DFT results

Compound & Symmetry & System & Theory & Result & measured \\
\hline
Pt4GeSi & P4/mmm & - & AM05 & density of states within about 0.2 eV of the Fermi level 0.274 states/eV per atom & - \\
CdZnHf2 & P4/mmm & with the lattice vectors of Hf2ZnIn & MGGAC & density of states within about 0.2 eV of the Fermi level 0.892 states/eV per atom; mean Fermi velocity 3.756 10⁵ m/s & - \\
Ga2Cr5Zr & P-4m2 & - & vdW-DF-cx & density of states within about 0.2 eV of the Fermi level 0.914 states/eV per atom & - \\
Re2CoGa & F-43m & - & MS2 & density of states within about 0.2 eV of the Fermi level 0.330 states/eV per atom; mean Fermi velocity 3.602 10⁵ m/s; spin polarisation near the Fermi level 41.96 %; largest spin moment on one atom 1.580 μB & - \\
Ir2Li & Fd-3m & - & r2SCAN & density of states within about 0.2 eV of the Fermi level 1.439 states/eV per atom & - \\
TlInS & Cmcm & -1.6% biaxial strain in the (001) plane & r2SCAN & density of states within about 0.2 eV of the Fermi level 0.177 states/eV per atom; energy relative to the unstrained cell 3.592 meV/atom; mean in-plane stress, positive in tension -1.295 GPa & - \\
In3MgBa2 & Cm & under biaxial strain of +1.5% in the (001) plane & r2SCAN & density of states within about 0.2 eV of the Fermi level 0.492 states/eV per atom; energy relative to the unstrained cell 3.270 meV/atom; mean in-plane stress, positive in tension 1.002 GPa & - \\
Rh3PtGa2 & P2/m & +1% biaxial strain in the (001) plane & HSE06 & density of states within about 0.2 eV of the Fermi level 0.487 states/eV per atom; energy relative to the unstrained cell 3.352 meV/atom; mean in-plane stress, positive in tension 3.579 GPa & - \\
AlZnNiZr & P-3m1 & - & PBEsol & density of states within about 0.2 eV of the Fermi level 0.471 states/eV per atom; shear modulus (Hill average) 66.95 GPa; Young's modulus (Hill average) 171.8 GPa; elastic constant C11 232.3 GPa; elastic constant C12 87.81 GPa; elastic constant C13 81.16 GPa & - \\
NiPt & R-3m & under biaxial strain of +0.5% in the (11-20) plane & PBEsol & density of states within about 0.2 eV of the Fermi level 1.485 states/eV per atom; mean Fermi velocity 3.324 10⁵ m/s; spin polarisation near the Fermi level -64.44 %; largest spin moment on one atom 0.770 μB; energy relative to the unstrained cell 0.908 meV/atom; mean in-plane stress, positive in tension 2.166 GPa & unstrained Ni0.5Pt0.5 (alloy, Fm-3m): ordered moment = 0.28 μB (for Ni, magnetic diffuse neutron scattering) \\
D1a WNi4 & - & - & r2SCAN+rVV10 & density of states within about 0.2 eV of the Fermi level 0.865 states/eV per atom & - \\
PtSrSb & P63/mmc & - & BEEF-vdW & density of states within about 0.2 eV of the Fermi level 0.799 states/eV per atom & - \\
CdHf2N & Cmcm & - & HSE06 & density of states within about 0.2 eV of the Fermi level 0.303 states/eV per atom & - \\
rock salt indium arsenide & Fm-3m & under biaxial strain of -1% in the (001) plane & LDA & density of states within about 0.2 eV of the Fermi level 0.568 states/eV per atom; mean Fermi velocity 8.570 10⁵ m/s & - \\
GaAgPdBa & R3m & - & LDA & density of states within about 0.2 eV of the Fermi level 0.574 states/eV per atom; mean Fermi velocity 5.346 10⁵ m/s & - \\
Al6NbMo & Cmmm & - & LAK & density of states within about 0.2 eV of the Fermi level 0.357 states/eV per atom & - \\